Calculated properties

| Formula | Space group | Theory | Mean atomic volume [Å3/atom] | experiment |
|---|---|---|---|---|
| BaSrZr2O6 | I-42m | MACE-MPA-0+D3(BJ) (machine-learned potential) | 14.6 | - |
| CdHgSSe | R3m | PBEsol | 26.8 | - |
| ordered Sn0.5Ge0.5Te | P4/mmm | PET-MAD-S 1.6 (machine-learned potential) | 29.7 | - |
| La2MnFeSn2 | P-4m2 | MACE-MPA-0 (machine-learned potential) | 25.7 | - |
| cubic palladium diselenide | - | r2SCAN | 20.2 | PdSe2 (Pbca): volume 21.20 Å³/atom (diffraction) |
| cubic zinc sulphide | - | PBE+D3 | 19.4 | volume 20.51 Å³/atom (diffraction) |
| Li5Mg | P-62m | PBEsol | 20.2 | - |
| MgSnO2 | P21/m | PBEsol | 15.9 | - |